Simulation summary

B4 In1 P1 Sb4 in I-4, tetragonal
functional: r2SCAN+rVV10
volume: 18.9 Å³/atom

Ag1 Al1 In1 Zr1 in Pmmm, orthorhombic
functional: r2SCAN meta-GGA
volume: 19.2 Å³/atom

Cu1 S4 V2 in Imm2, orthorhombic, at p = 20 GPa
functional: HSE06 hybrid DFT
volume: 13.9 Å³/atom

La1 Lu1 S2 in P4/mmm, tetragonal
functional: DFT (PBEsol)
volume: 21.8 Å³/atom

B1 ZrC, under uniaxial strain of +2% in the [111] direction
functional: DFT (PBEsol)
volume: 12.9 Å³/atom
experimental value: unstrained ZrC (Fm-3m): volume = 12.98 Å³/atom (298 K, diffraction)

Pt5Cu in Amm2
functional: EAM (force field)
volume: 14.4 Å³/atom

Bi2 S2 Te1 in C2/m, monoclinic
functional: HSE06+D3(BJ)
volume: 27.2 Å³/atom

Ga1 Ru1 Ti1 in Imma, orthorhombic
functional: DFT (PBEsol)
volume: 14.9 Å³/atom

Sn1 Te2 in P21/c, monoclinic
functional: DFT-LDA
volume: 33.9 Å³/atom

Ga1 S1 Se1 Tl1 in R3m, rhombohedral
functional: r2SCAN+D3(BJ)
volume: 25.6 Å³/atom

Nb2 O5 in Pmmn, orthorhombic
functional: r2SCAN meta-GGA
volume: 14.0 Å³/atom
experimental value: Nb2 O5 (C2/c): volume = 11.91 Å³/atom (diffraction)

Y2CN2O2 in P-3m1, +1.5% biaxial strain in the (0001) plane
functional: DFT (PBEsol)
volume: 13.9 Å³/atom

Br5 Na2 Ni1 in I4mm, tetragonal
functional: DFT (PBEsol)
volume: 27.4 Å³/atom

geversite (PtSb2)
functional: HSE06 hybrid DFT
volume: 22.5 Å³/atom
experimental value: volume = 22.28 Å³/atom (diffraction)

Cs2TlVSe4 in I-42m, -0.75% uniaxial strain along [110]
functional: DFT (PBEsol)
volume: 34.0 Å³/atom

Al1 Ba2 Ca1 in P4/mmm, tetragonal
functional: OFR2
volume: 42.8 Å³/atom